{"formula": "aluminum arsenate", "sg": "I-4, No. 82", "xc": "r²SCAN", "mean atomic volume [Å^3/atom]": 16, "experiment": "AlAsO4 (P3121): volume 13.63 Å³/atom (293 K, diffraction)"}
{"formula": "CdZn3Se3Te", "sg": "Cm", "case": "+3% uniaxial strain along [001]", "xc": "HSE", "mean atomic volume [Å^3/atom]": 26}
{"formula": "HgZn4SSe4", "sg": "R3m", "case": "+1% biaxial strain in the (10-10) plane", "xc": "r²SCAN", "mean atomic volume [Å^3/atom]": 24}
{"formula": "Mg2InN", "sg": "P63/mmc", "xc": "PET-MAD-S 1.6 (machine-learned potential)", "mean atomic volume [Å^3/atom]": 17}
{"formula": "Zr3S4Se2", "sg": "C2/m, No. 12", "xc": "r2SCAN+D3(BJ)", "mean atomic volume [Å^3/atom]": 24}
{"formula": "K2NaLiSSe", "sg": "Pmm2", "case": "+0.5% biaxial strain in the (100) plane", "xc": "GGA-PBEsol", "mean atomic volume [Å^3/atom]": 25}
{"formula": "Ti2Ir2BiSb", "sg": "P-4m2", "xc": "HSE", "mean atomic volume [Å^3/atom]": 20}
{"formula": "Sc4HgAs4Se", "sg": "R3m, No. 160", "case": "under uniaxial strain of +1.5% in the [11-20] direction", "xc": "HSE", "mean atomic volume [Å^3/atom]": 29}
{"formula": "Sn2ZrS4Se2", "sg": "P3m1, No. 156", "case": "under uniaxial strain of -3% in the [11-20] direction", "xc": "optB88-vdW", "mean atomic volume [Å^3/atom]": 24}
{"formula": "TlTbSe2", "sg": "R-3m, No. 166", "xc": "HISS", "mean atomic volume [Å^3/atom]": 29}
{"formula": "La2Rh3Zn", "sg": "R-3m", "xc": "GGA-PBEsol", "mean atomic volume [Å^3/atom]": 18}
{"formula": "MnO", "sg": "R3m", "xc": "GGA-PBEsol", "mean atomic volume [Å^3/atom]": 12, "experiment": "MnO (Fm-3m): volume 11.02 Å³/atom (diffraction)"}
{"formula": "Au2Cs4HCl", "sg": "P2/m, No. 10", "xc": "GGA-PBEsol", "mean atomic volume [Å^3/atom]": 41}
{"formula": "TiLiNO", "sg": "P-6m2, No. 187", "xc": "r²SCAN", "mean atomic volume [Å^3/atom]": 10}
{"formula": "Ag4Mg2Ba", "sg": "I4/mmm, No. 139", "xc": "HSE12s", "mean atomic volume [Å^3/atom]": 23}
{"formula": "ZnCdSi2P4", "sg": "I-4, No. 82", "xc": "r2SCAN+D3(BJ)", "mean atomic volume [Å^3/atom]": 20}